| Compound | Symmetry | Case | Functional | Remark | Result | expt. |
|---|---|---|---|---|---|---|
| orthorhombic NbRuMo₄ | Cmmm, no. 65 | - | LDA | - | volume 15.1 A^3/atom | - |
| orthorhombic NbW₃CN₃ | Pmm2, no. 25 | - | PBEsol | - | volume 10.2 A^3/atom | - |
| K2Na2GeO4 | C2/m | - | HSE06 | - | computed Eg (direct) 2.300 eV | - |
| orthorhombic HfGaZn | Imma, no. 74 | - | PBEsol | - | volume 16.0 A^3/atom | - |
| orthorhombic GaAl₃P₂As₂ | Pmm2, no. 25 | at 4.5 GPa | r²SCAN | - | longest Al bond length in the first coordination shell 2.403 Å; ΔV/V0 -4.780 % | - |
| trigonal Mg₂Y₃Al | P-3m1, no. 164 | - | PBEsol | - | intrinsic resistivity at 300 K 53.7 μΩ cm | - |
| trigonal Ga₄B₂As₃Sb₃ | P3m1, no. 156 | - | PBEsol | - | second-order elastic constant C44 34.86 GPa; νH 0.290; theoretical Vickers hardness (Hv, empirical model) 4.909 GPa; longitudinal sound velocity vl (polycrystalline) 4.464 km/s; transverse wave speed cT in a polycrystalline solid 2.429 km/s; Debye temperature from elastic constants 286.3 K | - |
| rhombohedral In₄AlN₄Sb | R3m, no. 160 | - | HSE06 | doubtful: it includes the strain energy of another functional's geometry | formation energy per atom -0.10 eV per atom | - |
| monoclinic Mg₂Ge₂P₃Sb | C2, no. 5 | - | MS1 | doubtful: it includes the strain energy of another functional's geometry | formation energy per atom -0.28 eV per atom | - |
| cubic TaIrSi | F-43m, no. 216 | -4.5% uniaxial strain along [111], other dimensions held | PET-MAD-S 1.6 (machine-learned potential) | - | softest optical mode frequency at q = 0 (negative if unstable) 215.0 1/cm | - |
| tetragonal ScInBiO₂ | I4mm, no. 107 | +2.4% biaxial strain in the (001) plane, other dimensions held | rMS-RPBEl | - | computed VBM–CBM gap 0.00 eV | - |
| cubic WNiCuAl | F-43m, no. 216 | - | HSE06 | doubtful: it includes the strain energy of another functional's geometry | formation energy per atom 0.16 eV per atom | - |
| orthorhombic PtAg₂Cu | Cmmm, no. 65 | on the lattice of PtPd2Cu | PBEsol | - | density of states N(E) averaged over approximately EF ± 0.2 eV 0.340 states/eV per atom; average Fermi velocity 7.812 10⁵ m/s; direction-averaged ωp 6.832 eV; directionally averaged resistivity–mean free path product 9.557 10⁻¹⁶ Ω m² | - |
| 3R-MoTe2 | R3m | - | r2SCAN+rVV10+SOC | - | computed VBM–CBM gap 0.89 eV | MoTe2 (2H, P63/mmc): band gap = 0.88 eV (300 K, infrared measurement at ambient conditions) |
| tetragonal YZrZnCd | I4/mmm, no. 139 | - | PBEsol | - | density of states N(E) averaged over approximately EF ± 0.2 eV 0.946 states/eV per atom | - |
| V2GaC | P63/mmc | +1.5% biaxial strain in the (0001) plane | r²SCAN | without LO-TO splitting | top zone-centre optical mode 683 1/cm | - |
| HfPdGa | P-6m2 | - | MS2 | doubtful: the cell isn't fully relaxed | density of states N(E) averaged over approximately EF ± 0.2 eV 0.882 states/eV per atom; average Fermi velocity 3.308 10⁵ m/s | - |
| β-Sn | I41/amd | - | PBEsol | - | softest optical mode frequency at q = 0 (negative if unstable) 44.30 1/cm | - |
| GdVO4 | P4/nbm | -3% uniaxial strain along [110] | PBEsol | - | maximum local spin moment 6.877 μ_B; strain-induced change in total energy 4.831 meV/atom; tension-positive uniaxial stress -4.378 GPa | - |
| orthorhombic Cs₄AgI₃ | Cmmm, no. 65 | - | PBEsol | without LO-TO splitting | top zone-centre optical mode 66 1/cm | - |
| tetragonal LiCa₂NS | P4/mmm, no. 123 | - | HSE06 | - | computed Eg (direct) 2.101 eV; median photon energy hν for optical transitions 6.674 eV | - |
| gamma′-Co₄N | - | -1.5% biaxial strain in the (111) plane | PBEsol | - | density of states N(E) averaged over approximately EF ± 0.2 eV 1.310 states/eV per atom; spin polarization near the Fermi level -77.08 %; maximum local spin moment 1.921 μ_B; strain-induced change in total energy 5.142 meV/atom; average in-plane stress (tensile positive) -5.719 GPa | Co4N (Pm-3m): ordered moment = 1.75 μB (film, for Co, 17 K, polarised neutron reflectivity at 0.5 T) |
| trigonal RbScGeCl₆ | P312, no. 149 | - | BLYP | doubtful | directionally averaged hole effective mass (harmonic mean) 6.580 m_e | - |
| tetragonal Rb₂CaCl₂I₂ | I4/mmm, no. 139 | +2% biaxial strain in the (001) plane | DD-RSH-CAM | - | computed Eg (direct) 6.772 eV | - |